RuWO5 (Amm2), +2.25% biaxial strain in the (010) plane
functional: CHGNet 0.3.0 (machine-learned potential)
cell volume per atom: 13.9 Å3/atom

Li5NCl2 (R-3m, no. 166), under an applied pressure of 6 GPa
functional: GGA-PBEsol
cell volume per atom: 11.8 Å3/atom

CuGe3Te4 (Cmmm, no. 65), uniaxial [001] strain of +0.8%
functional: CHGNet 0.3.0 (machine-learned potential)
cell volume per atom: 25.4 Å3/atom

Pb3CdTe4 (P4/mmm, no. 123)
functional: GFN1-xTB (tight binding)
cell volume per atom: 29.9 Å3/atom

B2PAs (P-4m2)
functional: SevenNet-0 (machine-learned potential)
cell volume per atom: 12.8 Å3/atom

ordered HgSe0.5Te0.5 (R3m, no. 160)
functional: SevenNet-l3i5 (machine-learned potential)
cell volume per atom: 34.0 Å3/atom

Mo3ReS6Se2 (P3m1, no. 156)
functional: GFN1-xTB (tight binding)
remark: doubtful: it relaxed to a cell whose proportions differ from the given one's by over 8%
cell volume per atom: 18.2 Å3/atom

WMo2N3 (C2/m, no. 12), uniaxial [001] strain of -1.2%
functional: GGA-PBEsol
cell volume per atom: 9.8 Å3/atom

ferroelectric LiTaO3, -2.4% (11-20) biaxial strain
functional: PET-OMAD-S (machine-learned potential)
cell volume per atom: 10.1 Å3/atom
lab value: unstrained LiTaO3 (R3c): volume = 10.57 Å³/atom (293 K, diffraction)

B2NP (P3m1, no. 156)
functional: rev-vdW-DF2
cell volume per atom: 8.8 Å3/atom

RuCo3Si8 (C2/m)
functional: GFN1-xTB (tight binding)
cell volume per atom: 14.4 Å3/atom

In2Ga3AlN6 (P3m1, no. 156), +1.6% (11-20) biaxial strain
functional: PET-MAD-S 1.6 (machine-learned potential)
cell volume per atom: 12.8 Å3/atom

ZrWN2 (P-6m2)
functional: PET-OMat-S (machine-learned potential)
cell volume per atom: 12.9 Å3/atom

NbPF (Cmmm, no. 65)
functional: GGA-PBEsol
cell volume per atom: 15.9 Å3/atom

Sc2CrFeO6 (R3, no. 146)
functional: PET-OMat-S (machine-learned potential)
cell volume per atom: 11.1 Å3/atom

SnPbGe2Se4 (Pm)
functional: rVV10
cell volume per atom: 27.4 Å3/atom